DFT results

| Formula | Space group | System | Method | Remark | Result | experiment |
|---|---|---|---|---|---|---|
| Cd2Re2O7 | Fd-3m | - | BLYP | - | formation energy -1.46 eV per atom | - |
| 2H-MoSe2 | P63/mmc | on the r2SCAN+rVV10 structure | PBEsol with ACBN0's U's | - | theoretical band gap 0.89 eV | band gap 1.1 eV (2H, bulk, indirect) |
| face-centered cubic Ni | - | - | DFT-PBEsol | - | longitudinal speed of sound 6.33 km/s; transverse speed of sound 3.41 km/s; Debye temperature 514 K | longitudinal speed of sound 6.04 km/s (298 K), transverse speed of sound 3 km/s (approximate), Debye temperature 440 K (calorimetric) |
| β-Ge3N4 | - | - | PBE0 | - | volume 12.3 Å³ per atom | - |
| rock-salt ClK | Fm-3m | - | optB86b-vdW | without LO-TO splitting | highest zone-center phonon 150 cm⁻¹ | highest zone-centre phonon 145.4 cm⁻¹ |
| half-Heusler HfNiSn | F-43m | - | r2SCAN+D3 | - | volume 18.5 Å³ per atom | volume 18.76 Å³/atom (diffraction) |
| α-CoI2 | - | - | r2SCAN0 | - | lattice constant a 4.073 Å; lattice constant c 6.969 Å | a = 3.96 Å |
| Ti3SiC2 | P63/mmc | - | LAK | - | longitudinal speed of sound 9.45 km/s; transverse speed of sound 5.82 km/s; Debye temperature 831 K | longitudinal speed of sound 9.142 km/s (polycrystal, ultrasonic pulse-echo), transverse speed of sound 5.613 km/s (polycrystal, ultrasonic pulse-echo), Debye temperature 663 K (312 MAX phase, calorimetric) |
| CsCl-type AlCo | - | - | RPBE | - | bulk modulus 170 GPa | bulk modulus 162 GPa |
| rock-salt LiBr | Fm-3m | - | r2SCAN+rVV10 | - | elastic constant C33 53.8 GPa; elastic constant C44 22.1 GPa; elastic constant C66 22.1 GPa | C44 19.3 GPa (NaCl structure, single crystal, 298 K, adiabatic, ultrasonic) |
| rhombohedral KIO3 | R3m | - | BLYP | - | lattice constant a 6.380 Å; lattice constant c 8.742 Å | - |
| B2 CoTi | Pm-3m | - | HSEsol | - | isotropic shear modulus 109 GPa; isotropic Young's modulus 266 GPa; isotropic Poisson's ratio 0.227; elastic constant C11 291 GPa; elastic constant C12 97.9 GPa; elastic constant C13 97.9 GPa | shear modulus 54 GPa, Young's modulus 143 GPa, C11 203 GPa (rectangular parallelepiped resonance), C12 129 GPa (rectangular parallelepiped resonance) |
| BaO5Si2 | Pnma | - | revPBE+D3 | - | lattice constant a 13.603 Å; lattice constant b 7.717 Å; lattice constant c 4.605 Å | a = 13.512, b = 7.69, c = 4.634 Å (diffraction, on the paper's own axes) |
| corundum-type O3V2 | R-3c | - | DFT (LDA) | - | elastic constant C33 448 GPa; elastic constant C44 152 GPa; elastic constant C66 96.9 GPa | C33 332 GPa (trigonal, single crystal, 293 K, ultrasonic), C44 80 GPa (trigonal, single crystal, 293 K, ultrasonic) |
| B6Ba | Pm-3m | - | SCAN | - | isotropic shear modulus 141 GPa; isotropic Young's modulus 325 GPa; isotropic Poisson's ratio 0.148; elastic constant C11 406 GPa; elastic constant C12 27.6 GPa; elastic constant C13 27.6 GPa | Young's modulus 385 GPa (CaB6 type) |
| EuBiW2O9 | Pnma | - | optB88-vdW | - | spin moment of Eu 5.98 μB | - |
| rock-salt PbTe | Fm-3m | - | revTPSS | - | lattice constant a 6.500 Å | a = 6.462 Å (rocksalt, 300 K) |
| B2 AlNi | Pm-3m | - | r2SCAN-L | - | volume 11.8 Å³ per atom | volume 11.96 Å³/atom (diffraction) |
| Pt | Fm-3m | - | vdW-DF3-opt2 | - | spin moment of Pt 0.00 μB | - |
| Ba2Cl2Cu3O4 | I4/mmm | - | SCAN | - | volume 19.3 Å³ per atom | volume 19.10 Å³/atom (diffraction) |
| Al | Fm-3m | - | BLYP | - | isotropic shear modulus 12.0 GPa; isotropic Young's modulus 33.7 GPa; isotropic Poisson's ratio 0.398; elastic constant C11 74.9 GPa; elastic constant C12 44.7 GPa; elastic constant C13 44.7 GPa | shear modulus 25 GPa (fcc, 298 K), Young's modulus 69 GPa (wire), Poisson's ratio 0.345 (isotropic), C11 107 GPa (cubic, single crystal, 298 K), C12 61.3 GPa (cubic, single crystal, 298 K) |
| Zn4Si2O7(OH)2·H2O | Imm2 | - | vdW-DF-cx | - | lattice constant a 8.456 Å; lattice constant b 10.749 Å; lattice constant c 5.093 Å | a = 8.367, b = 10.73, c = 5.115 Å (diffraction, on the paper's own axes) |
| ferroelectric LiO3Ta | R3c | - | DFT-PBEsol | - | theoretical least direct gap 3.80 eV | smallest direct gap 4.9 eV (298 K) |
| NdB4 | P4/mbm | - | revPBE+D3 | - | volume 10.5 Å³ per atom | volume 10.56 Å³/atom (diffraction) |